First-principles data

When body-centered tetragonal In (+2% uniaxial strain along [001]) is calculated with PET-OMat-S (machine-learned potential), the mean atomic volume is 27.5 Å^3/atom. Experimentally, unstrained In (I4/mmm) has a volume of 25.49 Å³/atom (diffraction).